Simulation summary

orthorhombic tridymite (SiO₂) (C222₁) by MACE-MPA-0 (machine-learned potential) -> volume 15.8 Å3/atom [measured: volume 15.08 Å³/atom (diffraction)]
wurtzite Si₀.₅Ge₀.₅ (P6₃mc), -3% axial strain in the [11-20] direction by PET-OMAD-S (machine-learned potential) -> volume 20.8 Å3/atom
ordered Ge₀.₇₅Si₀.₂₅ (P-6m2), -1% axial strain in the [0001] direction by GFN1-xTB (tight binding) -> volume 23.6 Å3/atom
BePdF6 (R-3) by SevenNet-l3i5 (machine-learned potential) -> volume 10.5 Å3/atom
ZrO2 (P42/nmc), at 3 GPa by PET-MAD-S 1.6 (machine-learned potential) -> volume 11.1 Å3/atom [measured: ZrO2 (P42/nmc) at ambient pressure: volume 11.16 Å³/atom (diffraction)]
MnFeCo₃Ni₃ (P4mm), -1% axial strain in the [110] direction by PET-OMat-S (machine-learned potential) -> volume 11.0 Å3/atom
RuNi (R-3m) by revTPSS -> volume 12.0 Å3/atom
RhTe₂ (Pa-3) by DFT (PBEsol) -> volume 22.1 Å3/atom [measured: volume 22.27 Å³/atom (diffraction)]
ordered Ge₀.₅Si₀.₅O₂ (Cmmm) by SevenNet-l3i5+D3(BJ) (machine-learned potential) -> volume 8.6 Å3/atom
La2ScAlO6 (P4/mmm), at 3 GPa by DFT-LDA -> volume 11.5 Å3/atom
CaZrO₃ (P4mm) by MACE-MPA-0 (machine-learned potential) (remark: doubtful: it relaxed to a cell whose proportions differ from the given one's by over 8%) -> volume 15.3 Å3/atom [measured: CaZrO3 (Pm-3m): volume 12.99 Å³/atom (diffraction)]
TiSe2 (P42/nmc) by DFT (PBEsol) -> volume 20.6 Å3/atom [measured: TiSe2 (P-3m1): volume 21.60 Å³/atom (diffraction)]